GaMo7Si15PO48 in P1; r2SCAN+U; V/N: 12 Å³/atom
Cu1 I2 Li1 in #122; r2SCAN meta-GGA; V/N: 30 Å³/atom
H1 K1 Te1 Zn1 in #11; r2SCAN+rVV10; V/N: 27 Å³/atom
Ac1 N3 Zr2 in #71; r2SCAN meta-GGA; V/N: 15 Å³/atom
Cu₂O (cuprous oxide) in #66; r2SCAN+U+rVV10; V/N: 13 Å³/atom; vs experiment: Cu2O (Pn-3m): volume 12.97 Å³/atom (diffraction)
ZnTe (zinc telluride) in #136; r2SCAN+rVV10; V/N: 30 Å³/atom; vs experiment: ZnTe (F-43m): volume 28.08 Å³/atom (diffraction)
Mn2Mo3O8 in P63mc; HSE06 hybrid DFT; V/N: 11 Å³/atom; vs experiment: volume 11.50 Å³/atom (diffraction)
Mn4NiBi3 in P2/m; r2SCAN meta-GGA; V/N: 23 Å³/atom